Simulation summary

formula; symmetry; system; functional; remark; volume [Å³/atom]; measured
C10H2CuF12O4; P-1; pressure: 4 GPa; rVV10; -; 9.8; C10H2CuF12O4 (P-1) at ambient pressure: volume 12.02 Å³/atom (100 K, diffraction)
ReRbF6; R-3m; -; DFT-PBEsol; -; 16.7; -
Al3Co2W3; P-62m; (11-20) in-plane biaxial strain of +1.2%; DFT-HSE06; -; 14.3; -
IrBa2O4; I4/mmm; -; DFT-r2SCAN; -; 15.3; -
TaNb3AsP3; Cm; at 15 GPa; DFT-r2SCAN; -; 15.2; -
Zr2Si; P63/mmc; -; DFT-r2SCAN; -; 18.9; Zr2Si (I4/mcm): volume 19.39 Å³/atom (diffraction)
NiRh3Co4; P4mm; -0.75% uniaxial strain along [110]; MACE-MPA-0 (machine-learned potential); -; 12.3; -
V2W2S5Te3; Pm; (100) in-plane biaxial strain of -0.75%; rev-vdW-DF2; -; 20.5; -
Ir4FeLa2Si3; P-4m2; -; DFT-PBEsol; not the ground state; 17.2; -
chalcopyrite CdGeAs2; I-42d; pressure: 2 GPa; MACE-MPA-0 (machine-learned potential); -; 25.4; -
WB4; Immm; -; DFT-PBEsol; -; 8.5; WB4 (P63/mmc): volume 7.42 Å³/atom (diffraction)
CuTlTe2; I-42d; -; DFT (LDA); -; 30.4; -
C6H8N2; P21/c; at 4.5 GPa; rVV10; -; 7.2; C6H8N2 (P21/c) at ambient pressure: volume 9.55 Å³/atom (294 K, diffraction)
UPt5Al2; I4/mmm; -; DFT-r2SCAN; -; 16.2; -
PbGeO4; Cmmm; -; DFT-r2SCAN; -; 11.6; -
Pt2CuZn; I4/mmm; -; DFT-r2SCAN; -; 13.9; -
InPt3Mg4; P4/mmm; -; PET-OMat-S (machine-learned potential); -; 17.3; -
InB3N3P; Amm2; -; DFT-r2SCAN; -; 14.5; -
In2Cu3Sb; Amm2; -; DFT-r2SCAN; -; 18.8; -
W3Zr; Immm; -; DFT-PBEsol; -; 16.8; -
ZnAuPt2Ba4; P-6m2; (11-20) in-plane biaxial strain of +1.6%; WC; -; 36.3; -
SnTe2; P63mc; -; rev-vdW-DF2; -; 31.4; -
Al6Se5S; P3m1; (0001) in-plane biaxial strain of -3%; rev-vdW-DF2; -; 23.4; -
Ge; C2/m; -; DFT (LDA); -; 22.7; Ge (Fd-3m): volume 22.64 Å³/atom (298 K, diffraction)